C6H4B2N2SeCl6 (C2/c): calculated and measured properties

Volume. Experiment gives 16.10 Å³/atom (296 K, diffraction). Calculations give 15.74 Å³/atom with r2SCAN+rVV10.